tetragonal Y4RuIr3 (space group #139) | r²SCAN | V_zz at the Y nucleus: -0.61 ×10²¹ V/m² | EFG asymmetry parameter η at the Y site: 0.88
tetragonal K2CoI5 (space group #107) | r2SCAN+U+rVV10 | magnetization: 0.073 T | electron spin polarisation at ε_F: 97 %
monoclinic SiSeS (space group #14) | r2SCAN+rVV10 | C11: 18.3 GPa | C12: 12.4 GPa | C13: 8.8 GPa | C22: 27.6 GPa | C23: 8.8 GPa | C33: 61.3 GPa
triclinic MgV6O5F19 (space group #1) | r2SCAN+U+rVV10 | V_zz at the Mg nucleus: 0.78 ×10²¹ V/m² | EFG asymmetry parameter η at the Mg site: 0.93 | Mg quadrupolar coupling magnitude: 3.75 MHz | highest ν_NQR(Mg): 1.00 MHz
ZnZr6N3 (space group P21/m) | r²SCAN | ΔH_f: -1.24 eV/atom
rhombohedral Sr12As6N (space group #148) | r2SCAN+rVV10 | N quadrupolar coupling magnitude: 0.049 MHz | highest ν_NQR(N): 0.037 MHz
rhombohedral SrNi2Si (space group #166) | r²SCAN | shear elastic modulus: 38.4 GPa | tensile modulus: 100 GPa | transverse contraction ratio: 0.31 | crystallographic density D_x: 5.29 g/cm^3 | bulk modulus −V(∂P/∂V): 83.0 GPa | A^U: 2.4
orthorhombic cobalt(III) phosphate (space group #33) | HSE | largest magnitude of the magnetisation integrated over one Co-centred atomic sphere: 2.97 μB | largest magnitude of the magnetisation integrated over one O-centred atomic sphere: 0.14 μB [experimental value: CoPO4 (Pnma): ordered moment = 3.1 μB (for Co, neutron powder diffraction)]
K3BiSc2Se6 (space group C2/m) | r2SCAN+SOC | hole-band spin splitting: 0.00 meV | spin-splitting coefficient α_VB: 0.00 eV Å | energy separation of the spin-split conduction bands: 0.00 meV | conduction-band spin-splitting constant α: 0.00 eV Å
tetragonal CaCo2As2 (space group #139) | r²SCAN | ratio of absorption cross-section to particle volume for a small sphere suspended in water at wavelengths of 400 to 700 nm: 21 μm²/μm³ | ratio of absorption cross-section to particle volume for a small sphere suspended in water at wavelengths of 700 to 1350 nm: 7.4 μm²/μm³
monoclinic Sr2MgAu2 (space group #12) | r²SCAN | ratio of absorption cross-section to particle volume for a small sphere suspended in water at wavelengths of 400 to 700 nm: 42 μm²/μm³ | ratio of absorption cross-section to particle volume for a small sphere suspended in water at wavelengths of 700 to 1350 nm: 5.3 μm²/μm³
triclinic C6H18Cl2N2O2 (space group #2) | r2SCAN+rVV10 | B_0: 18 GPa
hexagonal nickel carbodiimide (space group #194) | r²SCAN | largest spin magnetic moment in an atom-centered sphere: 1.48 μB | average spin splitting in the highest 1 eV of occupied states: 0.049 eV | average spin splitting in the lowest 1 eV of unoccupied states: 0.027 eV | energy of the lowest competing magnetic order relative to the lowest altermagnetic order: 20 meV per magnetic atom
monoclinic Hf2NiPdSn2 (space group #6) | r²SCAN | average net Bader charge per Hf atom: 1.65 e | average net Bader charge per Ni atom: -1.19 e | average net Bader charge per Pd atom: -1.53 e | average net Bader charge per Sn atom: -0.29 e
monoclinic NiPdGe2 (space group #11) | r²SCAN | real relative permittivity (n² − k²) at 633 nm: 1.9 | imaginary part of the dielectric function at 633 nm: 23
CaSn2Te3 (space group Immm) | r2SCAN+rVV10 | B_0: 45 GPa